Computed values

Task: estimate the GAM result for wurtzite CdSe (P63mc).
Answer: volume per atom 31.5 A^3/atom
In experiments on it, the volume is 28.05 Å³/atom (diffraction).

Task: estimate the SOGGA result for TaRh6Au2 (Immm).
Answer: DOS near EF (about ±0.2 eV) 1.083 states/eV per atom

Task: estimate the DFT-r2SCAN result for SrPb2SnTe3S (Pm) (uniaxially strained by +1% along [100]).
Answer: calculated VBM–CBM gap 0.95 eV

Q: What does DFT-PBEsol give for CsUCuSe3 (Cmcm) (+1% isotropic strain within the (100) plane)?
A: The DOS near EF (about ±0.4 eV) is 1.006 states/eV per atom, the DOS spin polarization near EF is 98.48 %, the largest atomic spin magnetic moment is 1.893 μB, the energy relative to the unstrained structure is 1.282 meV/atom and the average in-plane stress (σxx + σyy)/2 (tensile > 0) is 0.751 GPa.

Task: estimate the SOGGA result for IrAu3 (Pm-3m).
Answer: volume per atom 16.0 A^3/atom

Task: estimate the DFT-r2SCAN result for HfTa3O6 (R-3).
Answer: volume per atom 13.9 A^3/atom

Q: What does DFT-r2SCAN give for Ta3W13 (Amm2) (at 7.5 GPa)?
A: The a-axis lattice constant is 6.332 Å, the b-axis lattice constant is 8.960 Å, the c is 8.968 Å, the density ρ is 19.14 g cm⁻³, the mean distance to the closest neighbouring atom is 2.729 Å and the d_min(Ta–first shell) is 2.739 Å.

Task: estimate the r2SCAN+D3(BJ) result for Bi2AsSe2 (C2/m).
Answer: d_min(Bi–first shell) 2.676 Å and maximum first-shell Bi–neighbour separation r_max 3.054 Å

Q: What does DFT-PBEsol give for BaSrZrMnO6 (F-43m) (120° spin spiral)?
A: The mean distance to the closest neighbouring atom is 2.100 Å.

Q: What does DFT-HSE06 give for Cs5AuO2Te (P4/mmm) (-0.75% uniaxial strain along [001])?
A: The calculated min. direct gap is 2.237 eV, the median optical transition energy is 6.974 eV, the energy relative to the unstrained structure is 0.235 meV/atom and the uniaxial stress σ (positive in tension) is -0.240 GPa.

Q: What does BEEF-vdW give for MgCd5S4Te2 (P3m1)?
A: The stiffness matrix element C44 is 11.96 GPa, the Voigt-Reuss-Hill Poisson ratio ν_VRH is 0.354, the longitudinal sound speed in the polycrystalline material is 3.650 km/s, the polycrystalline shear wave velocity is 1.737 km/s and the ΘD (elastic) is 188.2 K.

Task: estimate the DFT-PBEsol result for Y2Co4SiGe (Amm2) (FM state).
Answer: volume per atom 15.2 A^3/atom

Task: estimate the PET-OMat-S (machine-learned potential) result for ScTiPt (P-62m).
Answer: isotropic shear modulus μ (Hill approximation) 29.71 GPa, aggregate Young's modulus Y (VRH) 82.31 GPa, stiffness matrix element C11 152.9 GPa, stiffness matrix element C12 120.9 GPa, stiffness matrix element C13 90.72 GPa and stiffness matrix element C33 165.6 GPa

Q: What does RPA@r2SCAN give for Pt2CuZn (Fm-3m) (remark: doubtful: it includes the strain energy of another functional's geometry)?
A: The energy per atom referenced to the I4/mmm structure is -4.33 meV/atom.

Q: What does HSE06@PBE give for CsIO3 (R3m) (-1.6% isotropic strain within the (0001) plane)?
A: The calculated VBM–CBM gap is 4.01 eV.
As measured, unstrained CsIO3 (R3m) has a band gap of 4.2 eV (powder).

Task: estimate the SOGGA11 result for RbSeO2F (P2_1/m) (remark: doubtful).
Answer: effective mass of electrons 1.38 mₑ